Computed values

Task: estimate the PET-OMat-S (machine-learned potential) result for CrNb$_{3}$Ti$_{2}$N$_{6}$ (P3m1) (-1% uniaxial strain along [11-20]).
Answer: volume 10.1 Å³/atom

Q: What does DFT (PBEsol) give for Pt$_{3}$Ta$_{5}$Si$_{8}$ (Pm) (+0.75% biaxial strain in the (001) plane)?
A: The calculated band gap is 0.00 eV.

Q: What does DFT (PBEsol) give for Zn$_{4}$Fe$_{3}$ (C2/m)?
A: The density is 8.314 g/cm³, the mean distance to the nearest neighbour is 2.552 Å, the lattice constant a is 8.262 Å, the lattice constant b is 3.593 Å, the lattice constant c is 5.847 Å and the β of the conventional cell is 99.12 °.

Q: What does MS2 give for Ge$_{2}$N$_{2}$O (Cmc2$_{1}$)?
A: The mean electron effective mass is 0.31 m_e.

Task: estimate the DFT (PBE) result for Ge$_{3}$Si$_{3}$N$_{8}$ (Imm2) (+1.5% biaxial strain in the (100) plane).
Answer: hole mass (harmonic mean over directions) 0.777 m_e, energy relative to the unstrained cell 7.744 meV/atom and mean in-plane stress, positive in tension 8.820 GPa

Task: estimate the DFT (PBE) result for rock-salt NbC (Fm-3m).
Answer: density of states within about 0.2 eV of the Fermi level 0.370 states/eV per atom, mean Fermi velocity 8.034 10⁵ m/s, shear modulus (Hill average) 212.7 GPa, Young's modulus (Hill average) 517.5 GPa, elastic constant C11 676.8 GPa and elastic constant C12 118.2 GPa
When it is measured, the shear modulus is 188 GPa (B1, 300 K), the Young's modulus is 429 GPa (polycrystal, 300 K, nanoindentation), the C11 is 620 GPa (rock salt, single crystal) and the C12 is 200 GPa (rock salt, single crystal).

Task: estimate the DFT (PBEsol) result for diamond-cubic germanium.
Answer: volume 23.5 Å³/atom
As measured, it has a volume of 22.64 Å³/atom (298 K, diffraction).

Task: estimate the CHGNet 0.3.0 (machine-learned potential) result for MnAs2O4 (P42/mbc) (remark: not the ground state).
Answer: volume 16.1 Å³/atom

Task: estimate the PBE+U result for AlCoBa$_{2}$O$_{5}$ (Imma).
Answer: largest spin moment on one atom 2.770 μB

Task: estimate the DFT (PBE) result for AlBN2 (R3m).
Answer: static dielectric constant 10.4

Q: What does DFT (PBE) give for TiMoSi$_{2}$ (P$\bar{6}$m2) (remark: without LO-TO splitting)?
A: The highest zone-center phonon frequency is 419 cm-1.

Q: What does PBE+U give for spinel Rh$_{2}$MgO$_{4}$ (Fd$\bar{3}$m)?
A: The calculated band gap is 1.15 eV.

Task: estimate the rev-vdW-DF2 result for GeBi$_{4}$Te$_{7}$ (P$\bar{3}$m1).
Answer: hole mass (harmonic mean over directions) 0.084 m_e

Q: What does DFT (PBEsol) give for Bi$_{4}$TeSe (P$\bar{3}$m1)?
A: The formation energy is -0.12 eV/atom.

Q: What does MS2 give for Sn2Ge5Si (P3m1)?
A: The formation energy is 0.09 eV/atom.

Task: estimate the r2SCAN meta-GGA result for Si$_{7}$C (Amm2) (-3.6% biaxial strain in the (001) plane, other dimensions held).
Answer: density of states within about 0.2 eV of the Fermi level 0.077 states/eV per atom, energy relative to the unstrained cell 38.51 meV/atom and mean in-plane stress, positive in tension -10.47 GPa

Q: What does DFT (PBEsol) give for AlGa$_{5}$P$_{4}$As$_{2}$ (Cm) (-3% biaxial strain in the (100) plane)?
A: The volume is 20.2 Å³/atom.

Task: estimate the GW (G0W0@PBE) result for 1T-hafnium diselenide.
Answer: calculated smallest direct gap 2.127 eV
As measured, HfSe2 (P-3m1) has a smallest direct gap of 2.02 eV (1T, reflectivity).

Q: What does RPBE give for BeNi (Pm-3m)?
A: The volume is 9.2 Å³/atom.

Q: What does DFT (PBEsol) give for AlWMo2 (P2/m) (-0.8% biaxial strain in the (100) plane)?
A: The density of states within about 0.2 eV of the Fermi level is 0.711 states/eV per atom, the mean Fermi velocity is 4.052 10⁵ m/s, the energy relative to the unstrained cell is 2.879 meV/atom and the mean in-plane stress, positive in tension is -3.584 GPa.

Task: estimate the r2SCAN meta-GGA result for GeSi$_{2}$ (C2/m) (+3% uniaxial strain along [100], other dimensions held).
Answer: hole mass (harmonic mean over directions) 0.183 m_e

Q: What does DFT (PBEsol) give for orthorhombic BaCaHf2O6 (Pmm2, no. 25)?
A: The calculated smallest direct gap is 3.734 eV.

Q: What does GW (G0W0@PBE) give for CsCl-type RbBr (Pm-3m) (+2.25% uniaxial strain along [110])?
A: The calculated band gap is 6.43 eV.
In the lab, unstrained RbBr (Fm-3m) shows a band gap of 7.2 eV.

Q: What does DFT (PBEsol) give for ZnMg$_{5}$O$_{6}$ (Cmmm) (+1% biaxial strain in the (001) plane, other dimensions held)?
A: The calculated smallest direct gap is 3.616 eV.